Crystal; Symmetry; Case; measured; Theory; Result
Ge; Ia-3; Sb substituting for Ge, 6.25% Sb; -; DFT-PBEsol; "unit-cell parameter a 7.030 Å; average nearest-neighbor distance at the 4-coordinate dopant site 2.690 Å; relative change in volume per atom 3.572 %"
FeB-type ZrSi; -; -; a = 6.993, b = 3.784, c = 5.3 Å (powder, Debye-Scherrer XRD, on the paper's own axes), density 5.65 g/cm³ (FeB type, x-ray); DFT-PBEsol; "unit-cell parameter a 6.942 Å; unit-cell edge length b 3.774 Å; lattice parameter c 5.276 Å; crystallographic density Dx 5.734 g/cc; nearest-neighbor distance averaged over all atoms 2.588 Å; minimum interatomic distance 2.460 Å"
cubic BaCl2; -; -; a = 7.311 Å (fluorite); DFT-r2SCAN; unit-cell parameter a 7.334 Å
CaCdBiF; #129; Sn at the Bi position (SnBi), site fraction 1/8; -; DFT-r2SCAN; "unit-cell parameter a 4.352 Å; lattice parameter c 9.577 Å; average nearest-neighbor distance at the 4-coordinate dopant site 2.896 Å; relative change in volume per atom -0.396 %"
SrIn2Ag; #123; -; -; DFT-PBEsol; "unit-cell parameter a 3.528 Å; lattice parameter c 7.914 Å; crystallographic density Dx 7.166 g/cc; nearest-neighbor distance averaged over all atoms 3.080 Å; average nearest-neighbor distance around In (CN = 5) 3.008 Å"
Cd2HgZnTe4; #82; -; -; DFT-PBE; "unit-cell parameter a 6.518 Å; lattice parameter c 13.02 Å"
MnNiZn2; #123; -; -; DFT (LDA); "unit-cell parameter a 2.636 Å; lattice parameter c 6.671 Å; crystallographic density Dx 8.752 g/cc; nearest-neighbor distance averaged over all atoms 2.477 Å; minimum interatomic distance 2.452 Å"
VNbC2; #187; -; -; DFT-PBEsol; "unit-cell parameter a 2.932 Å; lattice parameter c 5.490 Å; crystallographic density Dx 6.818 g/cc; nearest-neighbor distance averaged over all atoms 2.151 Å; minimum interatomic distance 2.121 Å"